First-principles data

We ran r2SCAN meta-GGA on Ga$_{3}$In$_{4}$As$_{4}$Sb$_{3}$ (R3m) (P = 8 GPa) and found that its volume per atom is 25.7 Å³ per atom.
When zinc-blende gallium antimonide ((001) biaxial strain, ε = -2.4%) is calculated with DFT-LDA, the volume per atom is 27.4 Å³ per atom.
When Li$_{7}$SbO$_{6}$ (R3) is calculated with DFT (PBEsol), the volume per atom is 9.2 Å³ per atom. When Li7SbO6 (R3) is measured, the volume is 9.05 Å³/atom (diffraction).
We ran DFT-LDA on wurtzite CdO (P63mc) (-1% uniaxial strain along [11-20]) and found that its volume per atom is 15.4 Å³ per atom. In experiments on unstrained CdO (Fm-3m), the volume is 12.94 Å³/atom (diffraction).
When NaBrF$_{2}$ (R$\bar{3}$m) (P = 10 GPa) is calculated with DFT-LDA, the volume per atom is 14.0 Å³ per atom.
We ran SevenNet-0 (machine-learned potential) on YCoSi$_{2}$ (Cmcm) and found that its volume per atom is 16.4 Å³ per atom.
We ran r2SCAN meta-GGA on Ag$_{2}$MgGeS$_{2}$Se$_{2}$ (Fmm2) and found that its volume per atom is 24.1 Å³ per atom.
When Ta3Nb2W3 (Immm) is calculated with HSE06 hybrid DFT, the volume per atom is 17.0 Å³ per atom.
We ran r2SCAN meta-GGA on La$_{3}$FeAl$_{2}$O$_{9}$ (Cmmm) (+1.6% uniaxial deformation along [010]) and found that its volume per atom is 11.3 Å³ per atom.
We ran r2SCAN meta-GGA on BaOsF$_{6}$ (R$\bar{3}$) and found that its volume per atom is 14.3 Å³ per atom.
We ran r2SCAN meta-GGA on Hg$_{2}$MgSTe$_{2}$ (I$\bar{4}$m2) and found that its volume per atom is 31.7 Å³ per atom.
When Cr$_{2}$W$_{5}$ (C2/m) ((010) biaxial strain, ε = -1.2%) is calculated with SevenNet-l3i5 (machine-learned potential), the volume per atom is 14.9 Å³ per atom.